{"formula": "rhombohedral Ga2Al3PBi4", "sg": "R3m", "case": "on the lattice of Ga2Al3PSb4", "xc": "DFT (PBEsol)", "lowest optical phonon at the zone centre (negative if imaginary) [cm⁻¹]": 19.01}
{"formula": "BeZn2CdTe4", "sg": "Pm", "xc": "r2SCAN meta-GGA", "remark": "without LO-TO splitting", "highest zone-center phonon [cm⁻¹]": 426}
{"formula": "YLuCo2C2", "sg": "Fmmm", "xc": "BEEF-vdW", "magnetic moment [μB per atom]": 0.15}
{"formula": "orthorhombic WO3", "sg": "Pbcm", "case": "+1.5% uniaxial strain along [100]", "xc": "DFT (PBEsol)", "volume [Å³ per atom]": 14.0, "observed": "unstrained WO3 (P21/c): volume 13.24 Å³/atom (diffraction)"}
{"formula": "tetragonal K3VO4", "sg": "I-42m", "case": "+2% biaxial strain in the (001) plane, other dimensions held", "xc": "HSE06 hybrid DFT", "theoretical band gap [eV]": 5.03}
{"formula": "MgZr2Sn", "sg": "I4/mmm", "xc": "MACE-MPA-0 (machine-learned potential)", "remark": "without LO-TO splitting", "highest zone-center phonon [cm⁻¹]": 263}
{"formula": "tetragonal MgZn2O3", "sg": "I-4m2", "case": "-1% biaxial strain in the (001) plane", "xc": "SCAN", "theoretical band gap [eV]": 1.88, "observed": "MgZn2O3 (alloy, P63mc): band gap 3.99 eV (film, optical transmission)"}
{"formula": "tetragonal MnFe3Ag2Al6", "sg": "I4mm", "xc": "r2SCAN meta-GGA", "remark": "doubtful", "bulk modulus [GPa]": 117}